[GFN1-xTB (tight binding)] SnGeSi8C10 (space group R3m): average volume per atom = 12 A^3/atom
[DFT-PBEsol] Ag3Li2Eu (space group Cmmm): average volume per atom = 19 A^3/atom
[MACE-MPA-0 (machine-learned potential)] Nb4AsP3 (space group C2), under uniaxial strain of -1% in the [010] direction: average volume per atom = 16 A^3/atom
[PET-OMat-S (machine-learned potential)] VTaC2 (space group P4/mmm): average volume per atom = 10 A^3/atom
[rVV10] CrMo3S4Se4 (space group P3m1), under uniaxial strain of +1.6% in the [11-20] direction: average volume per atom = 20 A^3/atom
[MACE-MPA-0+D3(BJ) (machine-learned potential)] CSiO4 (space group Imm2): average volume per atom = 13 A^3/atom
[DFT-r2SCAN] spinel Ti2MnO4: average volume per atom = 11 A^3/atom
[PET-MAD-S 1.6 (machine-learned potential)] wurtzite indium mononitride: average volume per atom = 16 A^3/atom [experiment: volume = 15.39 Å³/atom (diffraction)]